Computed values

| Crystal | Space group | System | Theory | Result | expt. |
|---|---|---|---|---|---|
| BiCu3S3 | R-3 | biaxial ε∥ = -0.8%, (0001) plane | DFT-PBE | volume per atom 19.0 Å^3/atom | unstrained BiCu3S3 (P212121): volume 19.26 Å³/atom (diffraction) |
| NaAgB2Se4 | I422 | at 8 GPa | DFT-PBEsol | (V − V0)/V0 -11.29 % | - |